First-principles data

With HSE, we obtain for chalcopyrite BeSnAs2 a theoretical band gap of 1.33 eV.

Calculations on the (110) surface of V2Rh5Ge (P4/mmm) with r²SCAN yield an E_surf of 2.31 J m-2.

With DD-RSH-CAM, as a correction to r2SCAN, we obtain for the ordered Mg0.75Zn0.25O(100) surface (Pm-3m) (remark: from the mean of two faces 0.3 eV apart) an electron affinity χ calculated with DD-RSH-CAM of 0.34 eV and a DD-RSH-CAM ionization energy (IE) of the lowest-energy facet of 6.51 eV.

When GeSe (Pnma) is measured, the band gap is 1.2 eV (optical). Calculations on alpha-GeSe with DD-r2SCANH with spin-orbit coupling yield a theoretical band gap of 1.37 eV.

Calculations on W7Ni6 (R-3m) with r²SCAN yield a formation energy of 0.03 eV/atom.

With r2SCAN+D4, we obtain for BiSbTe3 (R3m) a theoretical band gap of 0.55 eV.

In the lab, Zn2SnO4 (spinel, Fd-3m) shows a density of 6.393 g/cm³ (X-ray density). Calculations on inverse spinel Zn2SnO4 (Imma) with r2SCAN+rVV10 yield a mass per unit volume of 6.48 g/cc, an E_compound − E_competing phases of 14 meV atom⁻¹ and a cohesive energy of 4.38 eV/atom.

With r2SCANh, we obtain for Ga36SbN35 (P3m1) a formation energy of -0.58 eV/atom.

Calculations on Cs2Te4O9 (I-42d) with HSE yield a formation energy of -1.20 eV/atom.

With r2SCANh, we obtain for CaGeN2 (I-42d) a volume per atom of 13.1 Å³ per atom.

With r²SCAN, we obtain for Ti5Mn7 intermetallic (P-3m1) (no spin) a formation energy of 0.02 eV/atom.

Calculations on ErSeBr (Pmmn) with optB86b-vdW (remark: 4f moments left out) yield a magnetic moment per atom of 0.00 μB/atom.

With B3LYP, we obtain for Ag16BeAl8B7S31F (P1) (no spin) a mass per unit volume of 4.02 g/cc.

With an NMR calculation (GIPAW in r2SCAN-L), we obtain for MgZnO2 (Pmc21) (element: O) a maximum ¹⁷O magnetic shielding span (σ33 − σ11) of 27 ppm.

With r²SCAN, we obtain for Zr4BN (Imma) a volume per atom of 17.6 Å³ per atom.

With HSE, we obtain for AlVO3 (aluminum vanadium oxide) (R3c) a theoretical band gap of 2.97 eV.